DFT results

formula, symmetry, system, theory, remark, result, measured
TiSi2-type RuAl2, -, -3% isotropic strain within the (001) plane, PBEsol, -, minimum optical phonon frequency ω_min at the Γ point (imaginary modes negative) 139.0 cm⁻¹, -
Rb2SrPb2Se4, C2/m, -, SevenNet-l3i5 (machine-learned potential), -, E_f -1.1 eV per atom, -
KRbAsOF5, Imm2, -, LDA, -, "E_mix (ref. Rb2AsOF5 and K2AsOF5, both I4mm) 4.978 meV atom⁻¹", -
PtSb2, Fm-3m, -, r2SCAN, -, E_f -0.2 eV per atom, "PtSb2 (Pa-3): formation enthalpy -159.6 kJ/mol, or -0.5514 eV/atom (powder, high-temperature direct synthesis calorimetry)"
Sr2ZnPAs, Cmc21, -, r2SCAN+D4, -, cell volume per atom 26 Å3/atom, -
K3Lu3Se2S4, C2/m, -, r2SCAN, doubtful, average electron effective mass 0.58 m_0, -
CsCl-type ZnY, -, -, PBEsol, without LO-TO splitting, highest phonon wavenumber at q = 0 (without LO–TO splitting) 145 cm⁻¹, -
Mg4CuSi, I422, -, HSE06, -, E_f -0.1 eV per atom, -
CaLa2Al2, Cmmm, -, HSE06, doubtful: it includes the strain energy of another functional's geometry, E_f -0.3 eV per atom, -
W2Mo4CoRu3, Amm2, -, PBEsol, -, magnetic moment per atom 0.2 μ_B/atom, -
Cu3CdZn2O6, P3m1, -, r2SCAN+D4, -, average DOS within approximately ±0.4 eV of the Fermi level 0.452 states/eV per atom; electron spin polarization in an energy window around E_F -68.21 %; maximum local spin moment 0.646 μ_B, -
HfTiVN3, P3m1, +0.8% isotropic strain within the (0001) plane, r2SCAN+SOC, -, cell volume per atom 10 Å3/atom, -
Li3TaSe4, P-43m, -, PBEsol, -, cell volume per atom 30 Å3/atom, -
LaBiAl2O6, I4mm, -, MACE-MPA-0 (machine-learned potential), -, cell volume per atom 11 Å3/atom, -
Ta4CN, I-4m2, -, SevenNet-l3i5 (machine-learned potential), -, minimum optical phonon frequency ω_min at the Γ point (imaginary modes negative) 103.6 cm⁻¹, -
SrRuPb2O6, R-3, -, SevenNet-l3i5 (machine-learned potential), -, minimum optical phonon frequency ω_min at the Γ point (imaginary modes negative) 67.95 cm⁻¹, -